Calculated properties

When AgAuScY [P4mm, #99] is calculated with r2SCAN, the volume is 21.5 A^3/atom.
We ran PET-OMAD-S (machine-learned potential) on Ga2In2P3Sb [R3m, #160] and found that its volume is 24.8 A^3/atom.
When Ba2MgAu [Amm2] is calculated with LDA, the volume is 34.5 A^3/atom.
When Al2Ti5 [C2/m, #12] (at 12 GPa) is calculated with SCAN+rVV10, the volume is 15.1 A^3/atom.
We ran HSE06 on AlB2P2Sb [P3m1] and found that its volume is 16.7 A^3/atom.
When ordered Hg0.8Zn0.2S [I-4m2, #119] (uniaxial [100] strain of +1%) is calculated with optPBE-vdW, the volume is 26.0 A^3/atom.
When wurtzite AlSb (biaxial ε_∥ = -0.75%, (0001) plane) is calculated with PET-MAD-S 1.6 (machine-learned potential), the volume is 29.2 A^3/atom. In the lab, unstrained AlSb (F-43m) shows a volume of 28.86 Å³/atom (diffraction).
When S2Se3TeZn6 [P1, #1] (uniaxial [001] strain of +1.5%) is calculated with MACE-MPA-0 (machine-learned potential), the volume is 23.5 A^3/atom.
When CCa2IrZn [P4/mmm, #123] is calculated with HSEsol, the volume is 19.5 A^3/atom.
We ran optB88-vdW on tetragonal SrHfO3 [I4/mcm] (+1.5% biaxial strain in the (110) plane) and found that its volume is 14.0 A^3/atom.
We ran PBEsol on CN3Ti4 [Pmmm, #47] and found that its volume is 9.4 A^3/atom.
When Hf3Se5Te3Ti [P3m1, #156] (at 8 GPa) is calculated with BEEF-vdW, the volume is 23.0 A^3/atom.